Calculated properties

crystal  space group  case  theory  remark  result  observed
Mn-Fe-In compound Mn2FeIn  F-43m, No. 216  -  PBEsol  not the ground state  density of states N(E) averaged over approximately E_F ± 0.2 eV 0.963 states/eV per atom; average v_F 1.522 10⁵ m/s; DOS spin polarization near E_F 32.21 %; polycrystalline shear modulus in the Voigt-Reuss-Hill approximation 20.23 GPa; aggregate Young's modulus Y (VRH) 58.24 GPa; elastic stiffness constant C11 160.2 GPa  -
BaSnS2 (barium tin sulfide)  Pm, No. 6  -  PET-OMAD-S (machine-learned potential)  -  mean atomic volume 27.0 Å^3/atom  BaSnS2 (P21/c): volume 28.57 Å³/atom (diffraction)
Ba2WO4 (barium tungsten oxide)  I4/mmm, No. 139  -  PBEsol+SOC  -  density of states N(E) averaged over approximately E_F ± 0.2 eV 0.347 states/eV per atom  -
AcAgKScSe4  P2/m, No. 10  -  r2SCAN+SOC  -  heat of formation -1.61 eV atom⁻¹  -
CsK3Cl4  Cmmm  -  r2SCAN+D3(BJ)  -  mean atomic volume 33.3 Å^3/atom  -
BaPbS2  Pm  on the lattice of BaSnS2  HSEsol  -  calculated direct band gap 1.849 eV  -
N2OZr2  I4/mmm, No. 139  -  HSE06  doubtful  m_e* 0.36 mₑ  -
Cs2CaCd2Se4  C2/m  -1% biaxial strain in the (010) plane  HLE17  -  calculated direct band gap 2.303 eV  -
Ge2RhSiSr  I4mm, No. 107  -  PBEsol  -  density of states N(E) averaged over approximately E_F ± 0.2 eV 0.352 states/eV per atom; polycrystalline shear modulus in the Voigt-Reuss-Hill approximation 45.76 GPa; aggregate Young's modulus Y (VRH) 118.3 GPa; elastic stiffness constant C11 150.8 GPa; elastic stiffness constant C12 58.53 GPa; elastic stiffness constant C13 69.19 GPa  -
copper aluminum telluride  Pm, No. 6  at a pressure of 1 GPa  rVV10  -  softest optical mode frequency at q = 0 (negative if unstable) 30.76 cm^-1  -
Sc2GaAl2N5 (scandium gallium aluminum nitride)  I-4m2, No. 119  -  revTPSS  -  m_e* 0.42 mₑ  -
Ag-Zn-In compound Ag2ZnIn  R3m, No. 160  -  rMS-RPBEl  -  density of states N(E) averaged over approximately E_F ± 0.2 eV 0.323 states/eV per atom; average v_F 11.01 10⁵ m/s  -